Simulation summary

PBE gives the PdAg2ZnAl4 (010) surface (space group Amm2, #38) (5.9-Å-thick slab) a density of electronic states g(E) within roughly 0.2 eV on either side of the Fermi level of 0.282 states/eV per atom.
PBEsol predicts that the hafnium oxide (100) surface (space group P4_2/nmc, #137) (19.7-Å-thick slab) has a valence band maximum below the vacuum level of 5.79 eV.
PBE gives ordered Zr0.5Ti0.5N (space group R-3m, #166) a density of electronic states g(E) within roughly 0.4 eV on either side of the Fermi level of 0.398 states/eV per atom.
PBEsol gives a gold substitutional on palladium (site 1 of 2) in NaPd3 (space group I4/mmm, #139) (1 out of 24) a substitution energy of -0.46 eV.
WC gives delafossite PdCoO2 a density of electronic states g(E) within roughly 0.4 eV on either side of the Fermi level of 0.263 states/eV per atom.
PBE predicts that a zirconium substitutional on hafnium in cubic Laves phase HfW2 (1 out of 8) has a density of electronic states g(E) within roughly 0.4 eV on either side of the Fermi level of 0.447 states/eV per atom.
rev-vdW-DF2 predicts that the CoNiSi2 (010) surface (space group Pmc2_1, #26) (5.7-Å-thick slab) has a density of electronic states g(E) within roughly 0.2 eV on either side of the Fermi level of 0.749 states/eV per atom.
rVV10 gives Ge4STe2Se (space group Pm, #6) a V/N of 27.0 A^3/atom.
SevenNet-0 (machine-learned potential) predicts that a neutral Y vacancy in YSc2InN4 (space group P2/m) (32-atom cell, from the pure elements) has a ΔEf of 6.48 eV.
PBEsol gives a neutral Ru vacancy in RuAl (space group R-3m) (under -1.5% of biaxial strain in the (111) plane, 32-atom cell) a density of electronic states g(E) within roughly 0.4 eV on either side of the Fermi level of 0.705 states/eV per atom.
optB88-vdW predicts that a neutral Mo interstitial in Mo2S3Se (space group P3m1) (24-atom cell) (remark: doubtful: the moment doesn't fit the electron count, so bands are partly filled on this k-mesh) has a net spin magnetic moment per cell of 0.684 μB and a largest local magnetic moment (spin contribution) of 0.274 μB.
PBEsol gives ordered Ga0.5Al0.5P (space group P-4m2, #115) a cell parameter a of 3.858 Å, a c-axis length of 5.453 Å, a mass density of 3.246 g/cm³, a mean nearest-neighbour distance of 2.361 Å and an average distance d_avg from P to the 4 nearest atoms of 2.362 Å.
r²SCAN gives a neutral vacancy on the strontium sublattice in B1 strontium selenide (32 atoms/cell) (remark: doubtful: the moment doesn't fit the electron count, so bands are partly filled on this k-mesh) a net spin magnetic moment per cell of 1.778 μB and a largest local magnetic moment (spin contribution) of 0.169 μB.
LDA gives palladium diarsenide (space group C2/c, #15) a compression modulus of 97 GPa.
PBE gives a titanium substitutional on indium in ordered In0.4Al0.6N (space group R-3m, #166) (1 out of 8) a net spin magnetic moment per cell of 1.002 μB and a largest local magnetic moment (spin contribution) of 0.823 μB.
PBEsol predicts that a silicon substitutional on gallium in ordered In0.5Ga0.5N (space group P3m1, #156) (1 out of 9) has a computed widest gap in the density of states around EF of 0.291 eV and a computed energy gap between occupied and unoccupied states of 0.000 eV. As measured, In0.5Ga0.5N (alloy, wurtzite, P63mc) has a band gap of 1.75 eV (film, 295 K, optical absorption).